DFT results

formula	space group	system	method	remark	result	experimental value
Ag₂CuTaTe₄	P4̄2m, #111	neutral Cu vacancy defect	r2SCAN meta-GGA	-	net magnetic moment of the vacancy supercell relative to the pristine supercell 0.00 μB	-
Na₈GaAl₄HSi₆BO₂₆F	P1, #1	(110) slab	r2SCAN meta-GGA	-	surface energy 1.0 J/m2	-
Zr₇Nb₂N₁₀	P6₃/mmc, #194	(0001) slab	DFT (PBEsol)	-	surface energy 0.1 J/m2	-
Ba2CaZrH2O4	P4/mmm	-	r2SCAN meta-GGA	-	bulk modulus K 93 GPa	-
Be12CON6	R-3	-	r2SCAN meta-GGA	-	magnetic moment per atom 0.0 μB per atom	-
wurtzite boron phosphide	P6₃mc, #186	-	r2SCAN+rVV10	-	volume per atom 12 Å3/atom	BP (F-43m): volume = 11.68 Å³/atom (diffraction)
Tl₅Ir₃O₁₄	R3̄m, #166	-	r2SCAN meta-GGA	-	rigidity modulus 70 GPa; Young's modulus (Y) 185 GPa	-
Cd₈Sb₂Te₅	C2/c, #15	(112̄) slab	r2SCAN+rVV10	perhaps lowered by a distortion	surface energy 0.5 J/m2	-